Crystal & Space group & System & lab value & Theory & Result \\
\hline
delafossite LaCuO2 & R-3m & - & - & r2SCANh & calculated direct gap E$_{g}$^dir 3.67 eV; mass per unit volume 5.40 g/cm3; formation energy with respect to competing phases 5 meV/atom \\
Li$_{13}$Zn$_{11}$N$_{12}$ & P1 & - & - & PBEsol & mass per unit volume 4.77 g/cm3; formation energy with respect to competing phases 11 meV/atom; DOS(E$_{F}$) 0.16 per eV per atom \\
LiBaAl3N4 & I4/m & - & - & r²SCAN & mass per unit volume 4.30 g/cm3; formation energy with respect to competing phases 39 meV/atom; cohesive energy (E$_{coh}$) 5.01 eV atom⁻¹ \\
BaAg2SiSe4 & I222 & - & - & r²SCAN & high-frequency dielectric constant ε$_{∞}$ (r2SCAN) 6.61 \\
YbPd2Sn & Fm-3m & (110) surface & - & RPBE & E$_{ad}$ of O using RPBE -0.16 eV; CO adsorption energy using the revised PBE functional of Hammer, Hansen and Nørskov -0.91 eV; RPBE-calculated ΔE$_{ads}$(O) − ΔE$_{ads}$(CO) 0.74 eV \\
spinel ZnSc$_{2}$Se$_{4}$ & - & - & - & an optimally tuned hybrid (PBE-based, with a spin-orbit correction) & calculated lowest direct band gap minus fundamental band gap from the optimally tuned hybrid 0.00 eV \\
Co$_{2}$Pt$_{5}$Cu & I4/mmm & - & - & r²SCAN & formation energy from the elements -0.1 eV atom⁻¹ \\
BaFe$_{3}$CuAs$_{3}$ & Pccm & - & - & r²SCAN & incompressibility 69 GPa \\
D019 WIr$_{3}$ & P6$_{3}$/mmc & - & volume = 14.35 Å³/atom (diffraction) & r²SCAN & cell volume per atom 14 Å³ per atom \\
NaNO$_{3}$ & Pnma & (110)-oriented surface & - & r2SCAN+rVV10 & surface formation energy 0.3 J m⁻² \\
Ca$_{2}$BN$_{2}$H & Pnma & - & - & r²SCAN & formation energy from the elements -1.2 eV atom⁻¹ \\
In$_{2}$Se$_{7}$ & P2$_{1}$2$_{1}$2$_{1}$ & - & - & r2SCAN+rVV10 & total magnetic moment per atom 0.0 μB/atom \\
AuI & Cmcm & - & AuI (tetragonal, P42/ncm): density = 8.25 g/cm³ & rev-vdW-DF2 & mass per unit volume 8.61 g/cm3; formation energy with respect to competing phases 168 meV/atom \\
Cr$_{2}$Ti$_{2}$O$_{7}$ & P$\bar{1}$ & - & - & r2SCAN+U & maximum on-site magnetic moment 2.41 μB; μ$_{0M}$ 0.00 T; energy gain of the FM state over the most stable alternative spin configuration -14 meV per magnetic atom \\
Pt$_{2}$Sb & Pnma & - & - & r²SCAN & calculated band gap 0.0 eV \\
La$_{2}$HgO$_{2}$ & I4/mmm & - & - & r²SCAN & incompressibility 63 GPa \\
IrPd$_{11}$Au$_{4}$Sn$_{10}$Sb$_{6}$ & P$\bar{3}$m1 & (01$\bar{1}$1)-oriented surface & - & LDA & surface formation energy 1.0 J m⁻² \\
inverse spinel Zn$_{2}$SnO$_{4}$ & Imma & - & Zn2SnO4 (Fd-3m): electronic permittivity = 4.13 (film, optical reflectance) & r²SCAN & high-frequency dielectric constant ε$_{∞}$ (r2SCAN) 4.05 \\
La2Pt2O7 & Fd-3m & - & - & PBEsol & total magnetic moment per atom 0.0 μB/atom \\
Ca$_{6}$Au$_{5}$ & Immm & - & - & r²SCAN & incompressibility 47 GPa \\
CaTe$_{2}$O$_{2}$F$_{10}$ & P$\bar{1}$ & - & - & r2SCAN+rVV10 & total magnetic moment per atom 0.0 μB/atom \\
AgCuCdGeSe$_{4}$ & I$\bar{4}$ & - & - & r²SCAN & high-frequency dielectric constant ε$_{∞}$ (r2SCAN) 11.52 \\
Y2Ni2S & R-3m & - & - & PBEsol & mass per unit volume 5.84 g/cm3; formation energy with respect to competing phases 47 meV/atom; DOS(E$_{F}$) 0.76 per eV per atom \\
GeSi$_{2}$O$_{6}$ & C2 & (001)-oriented surface & - & r²SCAN & valence band maximum below the vacuum level 8.8 eV \\